DFT results

1. W2GeSiO8 (C2/m): PET-MAD-S 1.6 (machine-learned potential) (remark: without LO-TO splitting) highest optical phonon frequency at Γ 849 cm-1
2. PbSnSTe (P4/mmm): optB88-vdW (remark: without LO-TO splitting) highest optical phonon frequency at Γ 92 cm-1
3. CdHgPBr (Pmm2): MACE-MPA-0 (machine-learned potential) (remark: without LO-TO splitting) highest optical phonon frequency at Γ 358 cm-1
4. ordered BaHf0.5Zr0.5O3 (P4/mmm), at 6 GPa: DFT-PBEsol (remark: without LO-TO splitting) highest optical phonon frequency at Γ 777 cm-1
5. cinnabar-type mercury(II) selenide, +2.25% biaxial strain in the (0001) plane: DFT (LDA) (remark: without LO-TO splitting) highest optical phonon frequency at Γ 203 cm-1; vs observed: unstrained HgSe (F-43m): highest zone-centre phonon 133 cm⁻¹ (90 K, Raman scattering)
6. ordered Ba0.5Ca0.5TiO3 (R3m): rigid-ion Morse (force field) (remark: doubtful; without LO-TO splitting) highest optical phonon frequency at Γ 853 cm-1
7. SbBP2 (P3m1): DFT-PBEsol (remark: without LO-TO splitting) highest optical phonon frequency at Γ 793 cm-1
8. hexagonal diamond Si (P63/mmc), +3.6% biaxial strain in the (0001) plane: SevenNet-0 (machine-learned potential) (remark: without LO-TO splitting) highest optical phonon frequency at Γ 401 cm-1; vs observed: unstrained Si (4-layer polytype, P63/mmc): highest zone-centre phonon 516 cm⁻¹ (powder, Raman at room temperature)
9. zinc-blende copper monochloride (F-43m), +1.5% biaxial strain in the (110) plane: MS2 (remark: without LO-TO splitting) highest optical phonon frequency at Γ 160 cm-1; vs observed: unstrained CuCl (F-43m): highest zone-centre phonon 166 cm⁻¹ (4.2 K, inelastic neutron scattering)
10. VNbC2 (P-6m2), -3% biaxial strain in the (0001) plane: DFT-PBEsol (remark: without LO-TO splitting) highest optical phonon frequency at Γ 712 cm-1
11. lutetium orthoniobate (I4_1/amd): MACE-MPA-0 (machine-learned potential) (remark: without LO-TO splitting) highest optical phonon frequency at Γ 884 cm-1
12. Li2TiWO6 (R3): PET-OMat-S (machine-learned potential) (remark: without LO-TO splitting) highest optical phonon frequency at Γ 783 cm-1